Simulation summary

RbIF6 (R-3) by DD-RSH-CAM -> calculated band gap 7.76 eV
Cu2InGaS4 (I-4), +1.8% shear strain between [001] and [110] by HISS -> calculated band gap 2.37 eV
Sc$_4$Se$_3$O$_4$ (Amm2, #38) by r2SCAN+D3(BJ)-ATM (remark: doubtful: the k-mesh, or the interpolation on it, may be too coarse) -> calculated band gap 0.40 eV
LaIrGe (P4/nmm) by hybrid DFT (HSE06) (remark: doubtful) -> calculated band gap 0.22 eV [experiment: LaIrGe (tI12 (LaPtSi), I41md): band gap = 0 eV (a metal, no gap)]
BaSr$_2$TiSn$_2$O$_9$ (P3m1, #156) by hybrid DFT (HSE06) -> calculated band gap 4.73 eV
Ba$_2$CoIr$_3$As$_4$ (C222, #21) by hybrid DFT (HSE06) -> calculated band gap 0.00 eV
K$_3$ScBr$_6$ (C2/m, #12) by RS-DDH -> calculated band gap 6.31 eV
Ca$_2$SnO$_4$ (dicalcium stannate) (Pbam, #55), at 3 GPa by RS-DDH -> calculated band gap 5.51 eV [experiment: Ca2SnO4 (Pbam) at ambient pressure: band gap = 5.05 eV]
TiPt2Se6 (P-3m1), at 6 GPa by r2SCAN+D3(BJ) -> calculated band gap 0.00 eV
Nb2Pd3 (Immm), +3% uniaxial strain along [010] by HSEsol+SOC -> calculated band gap 0.00 eV
Ba$_3$In$_2$O$_6$ (I4/mmm, #139), +1% uniaxial strain along [110] by MS1 -> calculated band gap 1.13 eV [experiment: unstrained Ba3In2O6 (tetragonal, I4/mmm): band gap = 2.8 eV (powder)]
NbRh (P4/mmm, #123), +1.2% shear strain between [100] and [001] by hybrid DFT (HSE06) -> calculated band gap 0.00 eV [experiment: unstrained NbRh (L1_0, P4/mmm): band gap = 0 eV (a metal, no gap)]
SrNiSiN (P4/nmm) by PBEsol+DMFT -> calculated band gap 0.00 eV
Zn$_2$In (Cmcm, #63) by hybrid DFT (HSE06) -> calculated band gap 0.00 eV
LiRhS$_2$ (P$\bar{3}$m1, #164) by hybrid DFT (HSE06) -> calculated band gap 1.96 eV
Ni2Cu3Al3 (P-62m) by revTPSS -> calculated band gap 0.00 eV